{"compound": "D024 HfPd3", "method": "DFT (LDA)", "calculated band gap [eV]": 0.00}
{"compound": "Bi2In2Te3S3", "space_group": "No. 6", "method": "sX-LDA", "calculated smallest direct gap [eV]": 0.888}
{"compound": "BeCu2SnTe4", "space_group": "No. 82", "method": "DFT-r2SCAN", "volume [Å³ per atom]": 27.1}
{"compound": "W2Mo2SeTe7", "space_group": "No. 156", "system": "-1% uniaxial strain along [1-100]", "method": "DFT (LDA)", "electron effective mass [electron masses]": 0.79}
{"compound": "Ag3Al5", "space_group": "Pmmm", "method": "DFT (LDA)", "density of states within about 0.2 eV of the Fermi level [states/eV per atom]": 0.325}
{"compound": "Zn5HgSe3Te3", "space_group": "No. 156", "method": "HSE12", "calculated band gap [eV]": 1.51}
{"compound": "ZnSnGePAs", "space_group": "No. 1", "method": "optB86b-vdW", "formation energy [eV per atom]": -0.05}
{"compound": "C14H12N2O4", "space_group": "No. 2", "system": "+0.8% biaxial strain in the (001) plane", "method": "r²SCAN+rVV10", "volume [Å³ per atom]": 9.1, "measured": "unstrained C14H12N2O4 (P-1): volume = 9.71 Å³/atom (173 K, diffraction)"}